Simulation summary

AgCu3In3 (space group I4mm, #107) by HSE (remark: doubtful: it relaxed to a cell whose proportions differ from the given one's by over 8%) => E_form 0.02 eV/atom
TaCrIr6 (space group P4/mmm) by revTPSS (remark: doubtful: it includes the strain energy of another functional's geometry) => E_form -0.41 eV/atom
NiPdPt2Sc4 (space group R-3m, #166) by r²SCAN => E_form -1.04 eV/atom
AgHf2Pd3 (space group P4mm, #99) by HSE (remark: doubtful: it includes the strain energy of another functional's geometry) => E_form -0.80 eV/atom
ordered CaZn2Al0.5Ga1.5 (space group C222, #21) by LDA => E_form -0.36 eV/atom
Al5MoRh4 (space group P4/mmm) by GGA-PBEsol => E_form -0.87 eV/atom
S5SeSn2V (space group P3m1, #156) by rev-vdW-DF2 => E_form -0.58 eV/atom
CdPb2S4Sn (space group P4mm, #99) by WC => E_form -0.63 eV/atom
Bi3SbSe2Te4 (space group Pm, #6) by r2SCAN+D3(BJ) => E_form -0.31 eV/atom
V2SiAs2S2 (space group P-6m2) by LDA (remark: doubtful: it includes the strain energy of another functional's geometry) => E_form -0.18 eV/atom
Pd3SSe4Zr (space group P3m1, #156) by HSE (remark: doubtful: it includes the strain energy of another functional's geometry) => E_form -0.55 eV/atom
Ba2BiH (space group P4/nmm) by LDA (remark: doubtful: it includes the strain energy of another functional's geometry) => E_form -0.91 eV/atom
Br3Cs2I2Tl3 (space group C2/m, #12) by LAK (remark: doubtful: it includes the strain energy of another functional's geometry) => E_form -1.47 eV/atom
HfSe6TaZr (space group P3m1, #156) by r2SCAN+rVV10 (remark: doubtful: it includes the strain energy of another functional's geometry) => E_form -1.32 eV/atom
AlCuSTe (space group I212121, #24) by WC (remark: doubtful: it includes the strain energy of another functional's geometry) => E_form -0.51 eV/atom
BiGd4S4Sb (space group P4/mmm, #123) by HSE (remark: doubtful: it includes the strain energy of another functional's geometry) => E_form -1.41 eV/atom
ordered Hf0.25Ti0.75S2 (space group C2/m, #12) by r²SCAN => E_form -1.47 eV/atom
AsCdCs2K2P (space group R-3m, #166), R-3m configuration, 0% heteroatomic pairs by GGA-PBEsol => E_form -0.36 eV/atom
Mg2NbSb3 (space group Cmcm, #63) by SCAN (remark: doubtful: it includes the strain energy of another functional's geometry) => E_form -0.11 eV/atom
Ti3Nb3C4 (space group P3m1) by GGA-PBEsol => E_form -0.62 eV/atom
ordered HfSSe0.5Te0.5 (space group Pm, #6) by rVV10 => E_form -1.16 eV/atom
CN2V3W (space group Imm2, #44) by GGA-PBEsol => E_form -0.79 eV/atom
Al2CaO6Si (space group Cc, #9) by HSE => E_form -3.14 eV/atom; vs measured: Al2CaO6Si (clinopyroxene, C2/c): formation enthalpy = -3307 kJ/mol (298 K)
K2GeF6 (space group Fm-3m) by SevenNet-l3i5 (machine-learned potential) => E_form -2.80 eV/atom; vs measured: K2GeF6 (P-3m1): formation enthalpy = -2603 kJ/mol (298 K)
Ta3W6Mo2 (space group C2/m) by r2SCAN+rVV10 (remark: doubtful: it includes the strain energy of another functional's geometry) => E_form -0.09 eV/atom
BiO6Ru2Sc (space group C2/m, #12) by rSCAN (remark: doubtful: it includes the strain energy of another functional's geometry) => E_form -1.39 eV/atom
C5Ta4Ti (space group R-3m, #166) by PET-OMat-S (machine-learned potential) => E_form -0.71 eV/atom
molybdenum diselenide (space group P21/m, #11) by PET-OMat-S (machine-learned potential) (remark: doubtful: it includes the strain energy of another functional's geometry) => E_form -0.55 eV/atom; vs measured: MoSe2 (P63/mmc): formation enthalpy = -234.2 kJ/mol (powder, 298.15 K, fluorine-combustion calorimetry)
Ag2O2PtSe2Sr2 (space group I4/mmm, #139) by r²SCAN => E_form -1.32 eV/atom
GaNi2O6Sb (space group R3, #146) by GGA-PBEsol => E_form -1.25 eV/atom
ordered FeTe0.5Se0.5S (space group Pm, #6) by HSE (remark: doubtful: it includes the strain energy of another functional's geometry) => E_form -0.07 eV/atom
Ca2O3Zn (space group P-3m1, #164) by AM05 (remark: doubtful: it includes the strain energy of another functional's geometry) => E_form -2.33 eV/atom